Computed values

With HSE06, we obtain for rhombohedral VMoCl6 (R-3) a magnetic moment per atom of 0.62 μ_B/atom.

With HSE12s, we obtain for LiNbO3-type TiNiO3 (remark: not the ground state) a magnetic moment per atom of 0.40 μ_B/atom. In experiments on TiNiO3 (R-3), the saturation moment per atom is 0.446 μB (in a saturating field, 1.5 K, pulsed-field magnetisation).